DFT results

At the r2SCAN+rVV10 level, K2Ac3Te4 (space group P-3m1) shows a volume of 43.5 Å³/atom.
According to r2SCAN+rVV10, AgBiTe2 (space group R3m) has a volume of 31.6 Å³/atom. Experimentally, AgBiTe2 (P-3m1) has a volume of 29.89 Å³/atom (diffraction).